Computed values

tetragonal perovskite potassium trifluoromanganate in I4/mcm, No. 140 by r²SCAN+rVV10 → enthalpy of formation -3.03 eV/atom
TlCo₂SbO₆ in P6̄c2, No. 188, treated as non-magnetic by r²SCAN → computed bandgap 1.90 eV
Gd3Au3Bi4 in I-43d by r²SCAN → maximum atomic magnetic moment μ_max 7.09 μ_B, magnetic polarization J 0.00 T, FM stabilisation energy against the most favourable competing order -10 meV per magnetic atom
BiB2O3F3 in Cm by HSE06 → computed bandgap 5.50 eV
K₂NbI₄F₂ in I4/mmm, No. 139, bands: r2scan by constrained RPA (on r²SCAN's bands without spin) → cRPA Hubbard U for the frontier d bands 3.3 eV, U/W for the frontier d manifold in the constrained random-phase approximation 7.20, ratio (cost of electron transfer between two ions)/(orbital broadening by hopping) 7.32
Mn₃S₄ in I4₁/amd, No. 141 by r²SCAN → ρ 3.66 g/cm3, energy relative to competing phases 22 meV atom⁻¹, cohesive energy (E_coh) 4.02 eV/atom
KTlMnCl₆ in Pc, No. 7 by r²SCAN+rVV10 → enthalpy of formation -1.46 eV/atom
lithium magnesium orthosilicate (Li₂MgSiO₄) in Pmn2₁, No. 31 by r²SCAN → volume per atom 10.1 Å^3/atom [measured: Li2MgSiO4 (P21/c): volume = 10.51 Å³/atom (diffraction)]
Li₁₁Co₆O₁₈ in Fdd2, No. 43 by r²SCAN+U (remark: the magnetic order is undecided) → maximum atomic magnetic moment μ_max 1.00 μ_B, magnetic polarization J 0.12 T, abs((N_↑ − N_↓)/(N_↑ + N_↓)) at E_F 95 %, FM stabilisation energy against the most favourable competing order -3 meV per magnetic atom
Ta₂MoS₆ in P6₃/mcm, No. 193 by PBE → enthalpy of formation -0.99 eV/atom
PaCoGe in F4̄3m, No. 216 by r²SCAN → enthalpy of formation -0.52 eV/atom
ZrTeSe in P3m1 by HSE06 → computed bandgap 0.23 eV
LiLa₂SbO₆ in P2₁/c, No. 14 by r²SCANh → net magnetization 0.00 μB/atom
Si₃CON₂ in Pmc2₁, No. 26 by r²SCAN → computed bandgap 4.51 eV
Li7BaCa in R-3m by r²SCAN → enthalpy of formation 0.00 eV/atom
Na2Cr2SiO6 in C2 by PBE → maximum atomic magnetic moment μ_max 2.29 μ_B, magnetic polarization J 0.00 T, FM stabilisation energy against the most favourable competing order -134 meV per magnetic atom
RbCaO₃(O₂)₂ in Pm, No. 6 by r²SCAN → volume per atom 14.5 Å^3/atom
CsTlSnTe₃ in Cmcm, No. 63 by PBE → ρ 5.11 g/cm3, energy relative to competing phases 36 meV atom⁻¹, cohesive energy (E_coh) 2.65 eV/atom, D(E_F) 0.24 per eV per atom
Na₂CaCuF₇ in Cmmm, No. 65 by r²SCAN → net magnetization 0.00 μB/atom
NiCoFe₂Se₈ in P2/m, No. 10 by r²SCAN+rVV10 → net magnetization 0.25 μB/atom
BaMg₄GeSb₂ in R3̄m, No. 166 by r²SCAN → enthalpy of formation -0.72 eV/atom
V₂TcSi in Ama2, No. 40 by r²SCAN → enthalpy of formation -0.66 eV/atom
Th2Sn in I4/mcm by r²SCAN → G-modulus 39 GPa, Young's modulus (Y) 101 GPa
KTlS₂ in I4/mcm, No. 140 by HSEsol → enthalpy of formation -0.71 eV/atom